Calculated properties

Formula, Space group, System, Method, Result, observed
GdIr2Ga2, I4/mmm, "[001] axis strained by +2%, remaining dimensions unchanged", PBEsol, lowest zone-center optical phonon frequency (negative if imaginary) 65.94 cm-1, -
Nb4Au, I4/m, -, vdW-DF3-opt2, average DOS within approximately ±0.4 eV of the Fermi level 1.001 states/eV per atom, -
BaMgC2O6, R-3, -, r²SCAN+D4, ε(0) 9.9, -
IrPTe, Pca2_1, -, r2SCAN, directional harmonic mean hole mass ⟨1/m_h*⟩⁻¹ 0.427 m0, -
rosiaite-type CaSb2O6, -, -1.5% (0001) biaxial strain, PET-OMat-S+D3(BJ) (machine-learned potential), average volume per atom 13.3 Å3/atom, "unstrained CaSb2O6 (P-31m): volume = 13.27 Å³/atom (294 K, diffraction)"
MgCd3SeSTe2, Pm, -, r²SCAN+D4, average volume per atom 30.1 Å3/atom, -
SrCaNCl, P6_3mc, -, evGW@r²SCAN, calculated band gap E_g 3.98 eV, -
Zn6S5Se, P3m1, -, OFR2, calculated min. direct gap 1.791 eV, -